Simulation summary

| Crystal | Symmetry | Case | Method | Remark | Result | measured |
|---|---|---|---|---|---|---|
| tetragonal rutile vanadium dioxide | - | +1.6% biaxial strain in the (001) plane | SevenNet-0 (machine-learned potential) | - | average volume per atom 10.5 Å^3/atom | unstrained VO2 (P42/mnm): volume 9.77 Å³/atom (diffraction) |
| Al₂LuYO₆ | P2₁/c | - | DFT-PBEsol | - | effective mass of electrons 0.38 mₑ | - |
| Ta2NbWSe8 | P-1 | - | PET-MAD-S 1.6 (machine-learned potential) | - | lowest zone-center optical phonon frequency (negative if imaginary) -111.3 cm⁻¹ | - |
| AlB₃N₂P₂ | Pmm2 | - | DFT-PBEsol | doubtful: it includes the strain energy of another functional's geometry | ΔH_f 0.08 eV atom⁻¹ | - |